Computed values

compound	space group	case	functional	remark	result	measured
Pb3Hf2NbO9	P4/mmm	-	r2SCAN	doubtful	average DOS within approximately ±0.4 eV of the Fermi level 0.206 states/eV per atom	-
indium metaphosphate	Cc	(001) in-plane biaxial strain of -1.5%, no out-of-plane cell relaxation	PET-OMAD-S+D3(BJ) (machine-learned potential)	-	strain energy per atom 2.636 meV/atom; average of the two in-plane principal stresses (tension taken as positive) -2.218 GPa	-
potassium iodide	Pm-3m	-	r2SCAN	-	mass per unit volume 3.482 g/cc; mean nearest-neighbour distance 3.719 Å; unit-cell edge length a 4.294 Å; mean K-site bond distance (CN = 8) 3.719 Å	KI (cubic, Fm-3m): density = 3.13 g/cm³ (specific gravity)
NaWOH3	P-1	-	WC	-	average DOS within approximately ±0.4 eV of the Fermi level 0.240 states/eV per atom	-
strontium lanthanum gallate	I4mm	(110) in-plane biaxial strain of +1.5%, no out-of-plane cell relaxation	PBEsol	-	calculated VBM–CBM gap 3.3 eV	-
10H-zinc sulfide	-	-1.5% uniaxial deformation along [11-20]	r2SCAN	-	electron effective mass m* 0.20 m_e	unstrained ZnS (F-43m): electron mass = 0.2 m_e (infrared cyclotron resonance in pulsed fields)
HfTiSi2	P21/m	-2.4% uniaxial deformation along [100]	PBE	-	calculated VBM–CBM gap 0.0 eV	-
Hg4ZnSe5	R3m	-	LAK	-	calculated VBM–CBM gap 0.0 eV	-